orthorhombic Cs2Mn3Te4 (Ibam, #72) was studied in r2SCAN, where its cell volume per atom equals 36 Å^3/atom. In experiments on it, the volume is 35.18 Å³/atom (108 K, diffraction).

Within r2SCAN, LuZnPO (R-3m) is found to have a lattice mismatch strain on Si(111) (best symmetry-preserving match) of 0.5 %, a MCIA on the silicon (111) substrate for mismatch up to 2% of 13 Å², a misfit strain for the best simple symmetry-preserving match to Si(111) of 0.5 % and a lattice mismatch strain with Si(111) at the best simple match of 0.5 %.

Within r2SCAN, tetragonal Mg2NiCo2Se5 (P-4m2, #115) is found to have a formation energy per atom of -0.7 eV/atom.

Within HSE06, cubic perovskite LaAlO3 is found to have a calculated direct band gap of 5.02 eV. In the lab, LaAlO3 (perovskite, R-3c) shows a band gap of 5.6 eV.

Within r2SCAN, cubic SrTcO3 is found to have a formation energy per atom of -2.4 eV/atom.